DFT results

orthorhombic Ga3Al3N4As2 (Pmm2, No. 25), -1% strain applied along the [010] axis
functional: PET-MAD-S 1.6 (machine-learned potential)
volume: 14.0 Å³ per atom

InAlGa2O6 (Cm)
functional: MACE-MPA-0 (machine-learned potential)
volume: 11.7 Å³ per atom

monoclinic Sn2Si3C4Ge (Cm, No. 8), +2% isotropic strain within the (001) plane
functional: SevenNet-l3i5 (machine-learned potential)
volume: 15.1 Å³ per atom

Cu3Au-type Ag3In
functional: r²SCAN
volume: 18.4 Å³ per atom
experiment: volume = 17.79 Å³/atom (diffraction)